DFT results

With TM, we obtain for AlCu₂Si in #225 a volume of 13 Å³ per atom.
Calculations on PdPtTe₃S in #8 with PBEsol+DMFT yield a largest lasting moment of a d shell in the paramagnet of 0.056 μB, a largest instantaneous moment of a d shell of 0.886 μB and a mass enhancement of the quasiparticles of 1.022.
With EAM (force field), we obtain for copper in #225 ((110) plane strained biaxially by +1.5%, remaining dimensions unchanged) an energy relative to the unstrained cell of 5.070 meV/atom and a mean in-plane stress, positive in tension of 4.423 GPa.
With PBEsol, we obtain for Sn₂PbS₃ in #164 a bulk modulus of 61 GPa.
With PET-OMAD-S (machine-learned potential), we obtain for ZnMg₃O₄ in #187 (+3% [112̄0] uniaxial strain) a mean lattice thermal conductivity at 300 K of 24.45 W/(m K), a lattice thermal conductivity across the c axis at 300 K of 21.18 W/(m K), a lattice thermal conductivity along the c axis at 300 K of 30.98 W/(m K) and a mean lattice thermal conductivity at 300 K with a single isotope of each element of 25.37 W/(m K).
Calculations on NbTaGe₂Si₂ in #12 with MACE-MPA-0 (machine-learned potential) (remark: without LO-TO splitting) yield a highest zone-center phonon frequency of 287 cm⁻¹.
With HSE06, we obtain for LiMg₅ in #189 (lattice fixed to that of Mg₅Zn) a density of states within about 0.2 eV of the Fermi level of 0.290 states/eV per atom.
With rVV10, we obtain for BaBi2Se4 in R-3m a hole mass (harmonic mean over directions) of 0.306 m_e, a shear modulus (Hill average) of 20.47 GPa, a Young's modulus (Hill average) of 52.18 GPa, an elastic constant C11 of 72.57 GPa and an elastic constant C12 of 22.51 GPa.
With HSEsol+SOC, we obtain for Ga₂InY₃La₃Ge₃ in #5 a density of states within about 0.4 eV of the Fermi level of 0.563 states/eV per atom and an energy of mixing from LaYGaGe and LaYInGe in the Amm2 structure of 5.258 meV/atom.
Calculations on Ir₆RuZr in #123 with HSE06 yield a volume of 15 Å³ per atom.
Calculations on Y₂AsN in #123 with HSE06 yield a volume of 20 Å³ per atom.
With r2SCAN, we obtain for Sr2Au3Ge in R-3m (+1.5% biaxial strain in the (0001) plane) a lattice constant a of 5.932 Å, a lattice constant c of 13.62 Å, a density of 10.07 g/cm³, a mean distance to the nearest neighbour of 2.990 Å, a shortest distance from Au to its first shell of neighbours of 2.843 Å and a longest distance from Au to its first shell of neighbours of 3.438 Å.
Calculations on In₂ScYN₄ in #99 with LDA yield a mean electron effective mass of 0.28 electron masses.
With RPA@r2SCAN, we obtain for MgSe2 in C2/m (remark: doubtful: it includes the strain energy of another functional's geometry) a formation energy of -0.9 eV per atom.
With PBEsol, we obtain for HfNa₂Cl₂Br₄ in #12 a lowest optical phonon at the zone centre (negative if imaginary) of 30.52 cm⁻¹, a mean electronic relative permittivity of 3.270 and a long-wavelength refractive index (mean over directions) of 1.808.
When Na3Sb (P63/mmc) is measured, the volume is 29.48 Å³/atom (diffraction). With PBEsol, we obtain for cubic Na3Sb in Fm-3m a volume of 26 Å³ per atom.